DFT results

γ-CuBr by LDA+U -> compression modulus 57 GPa; vs measured: bulk modulus 39 GPa (zincblende)
MgZrTe<sub>2</sub> (P6<sub>3</sub>/mmc) by r2SCANh -> computed E<sub>g</sub> 0.70 eV
Sc<sub>3</sub>Zn<sub>4</sub>Si<sub>4</sub> (Immm), [010] axis strained uniaxially by -3.6% by r²SCAN -> distance from zinc to the furthest atom in its first coordination sphere 2.853 Å, average transverse strain 1.088 %
MnIr3Al2 (P4/mmm) by GGA-PBEsol (remark: not the ground state) -> lowest Γ-point phonon frequency excluding acoustic modes (imaginary reported as negative) 96.34 cm^-1
In3Ga3Sb5As (Pm) by HSE -> V/N 32.5 Å^3/atom
Sr<sub>3</sub>Y<sub>2</sub>MoO<sub>9</sub> (P-3m1), same cell size and shape as Ba<sub>3</sub>Y<sub>2</sub>MoO<sub>9</sub> by r²SCAN -> computed direct gap E<sub>g</sub>,dir 2.247 eV
LaGa<sub>2</sub> (P6/mmm) by GW (G0W0@PBEsol) -> computed E<sub>g</sub> 0.00 eV; vs measured: band gap 0 eV (a metal, no gap)
NaSrRhF6 (P312) by PET-MAD-S 1.6 (machine-learned potential) -> compression modulus 57 GPa
Co<sub>2</sub>Ag<sub>2</sub>CuIr (C2/m) by optPBE-vdW -> density of electronic states g(E) within roughly 0.4 eV on either side of the Fermi level 0.962 states/eV per atom, spin polarisation near the Fermi level -54.50 %, largest atomic spin magnetic moment 1.773 Bohr magnetons
In<sub>5</sub>GaSb<sub>6</sub> (P3m1), at 6 GPa by r²SCAN -> V/N 30.8 Å^3/atom
orthorhombic AgCNS, (001) in-plane biaxial strain of +1% by GGA-PBEsol -> V/N 19.8 Å^3/atom; vs measured: unstrained AgCNS (Pnnm): volume 20.16 Å³/atom (diffraction)
HgSn<sub>2</sub>Se<sub>3</sub> (I4/mmm) by DFT-LDA -> reflectance R at λ = 589 nm 58.30 %, index of refraction at 589 nm 3.715, extinction coefficient k at 589 nm 3.662, index of refraction at 193 nm 1.157, extinction coefficient k at 193 nm 1.581
Ag2HgSiS4 (Pmn21), -1.5% biaxial strain in the (001) plane by WC -> computed E<sub>g</sub> 0.50 eV
Cd<sub>3</sub>Hg<sub>2</sub>SSe<sub>4</sub> (R3m), under uniaxial strain of +2% in the [0001] direction, other dimensions fixed by PET-MAD-S 1.6 (machine-learned potential) -> energy relative to the unstrained structure 2.725 meV/atom, σ<sub>uniaxial</sub> (tensile > 0) 1.544 GPa
Cd<sub>3</sub>Zn<sub>2</sub>Te<sub>4</sub>Se (Cm), at 6 GPa by GGA-PBEsol -> m<sub>h</sub>* (harmonic average over directions) 0.182 m_0
Li2NiIn (F-43m) by r²SCAN -> c<sub>44</sub> 48.88 GPa, VRH Poisson's ratio 0.289, v<sub>L</sub> (polycrystal) 4.372 km/s, S-wave velocity of the polycrystalline material 2.380 km/s, θ<sub>D</sub>^el 323.1 K
V10CuAu (C2/m) by r2SCAN+SOC -> density of electronic states g(E) within roughly 0.4 eV on either side of the Fermi level 1.015 states/eV per atom
LaFeCN (P4/nmm) by BLYP -> density of electronic states g(E) within roughly 0.2 eV on either side of the Fermi level 0.386 states/eV per atom
SnS (P2<sub>1</sub>/m) by HSE -> electron effective mass m* 0.22 m_0; vs measured: SnS (orthorhombic, Pnma): electron mass 0.45 m_e (density-of-states)
Ti<sub>5</sub>RuFe<sub>4</sub> (P4/mmm) by GGA-PBEsol -> formation energy per atom -0.52 eV atom⁻¹
Li<sub>4</sub>Hf<sub>2</sub>Se<sub>5</sub>S (Pm) by HSE -> threshold energy for strong absorption (10 per micrometer) 2.919 eV, reflectance R at λ = 589 nm 25.44 %, index of refraction at 589 nm 3.034, extinction coefficient k at 589 nm 0.072, index of refraction at 193 nm 2.410, extinction coefficient k at 193 nm 1.736
Au<sub>2</sub>CdGeS<sub>4</sub> (Pmn2<sub>1</sub>) by WC -> electron effective mass m* 0.51 m_0
In3Ga3Sb2As4 (P3m1) by DFT-LDA -> formation energy per atom -0.14 eV atom⁻¹
Se (Cmme) by rVV10 (remark: doubtful: it relaxed to a cell whose proportions differ from the given one's by over 8%) -> V/N 30.0 Å^3/atom; vs measured: Se (P21/c): volume 30.13 Å³/atom (diffraction)